Computed values

Crystal, Space group, experimental value, Theory, Remark, net magnetization [μB per atom]
AlTi2Se4 (aluminum titanium selenide), No. 227, -, r²SCAN+rVV10, -, 0.00
Ag6CrCl8 (silver chromium chloride), No. 139, -, DFT-r2SCAN, the magnetic order is undecided, 0.27
Li8Co7IrC32O32, P-43m, -, DFT-r2SCAN, -, 0.00
Ba3Nb8HO13, No. 65, -, DFT-r2SCAN, -, 0.00
Ba4SrAs4 (barium strontium arsenide), No. 64, -, DFT-r2SCAN, -, 0.00
NiCrP2S6, No. 4, -, r²SCAN+rVV10, the magnetic order is undecided, 0.20
BaSrCu4O4 (barium strontium copper oxide), No. 119, -, HSEsol, -, 0.00
AlTiNbO6, Cmmm, -, DFT-r2SCAN, -, 0.00
ZrRuPo, No. 216, -, DFT-r2SCAN, -, 0.00
NbB2 (niobium boride), No. 12, -, DFT-r2SCAN, -, 0.00
Sn2GeS6, P-31m, -, r²SCAN+rVV10, -, 0.00
AgZnAlTe3, C2221, -, r²SCAN+rVV10, -, 0.00
BaIrO3 (barium iridium oxide), No. 185, "BaIrO3 (9-layer polytype, C2/m): saturation moment per atom 0.006 μB (5 K, magnetisation)", DFT-r2SCAN, -, 0.03
In3SbSe3, No. 6, -, r²SCAN+rVV10, -, 0.00
CaHg2Cl6 (calcium mercury chloride), No. 136, -, r²SCAN+rVV10, -, 0.00
FeNiIn intermetallic, No. 216, -, DFT-r2SCAN, -, 1.00
Hf3Mo9N16 (hafnium molybdenum nitride), No. 10, -, DFT-r2SCAN, the magnetic order is undecided, 0.04
CsHf6GaSi9Te2, P-4m2, -, r²SCAN+rVV10, -, 0.00
AgCd15Ge15BiAs32, No. 81, -, HSEsol, -, 0.00
MgV2F12 (magnesium vanadium fluoride), No. 147, -, r²SCAN+U+rVV10, -, 0.00
Mn9Al intermetallic, No. 83, -, DFT-r2SCAN, the magnetic order is undecided, 0.36
Hf11MoN16 (hafnium molybdenum nitride), No. 3, -, HSEsol, -, 0.00
Na2Fe3O6 (sodium iron oxide), No. 2, -, r²SCAN+U+rVV10, -, 0.00
CdMoTeO6, No. 113, -, DFT-r2SCAN, -, 0.00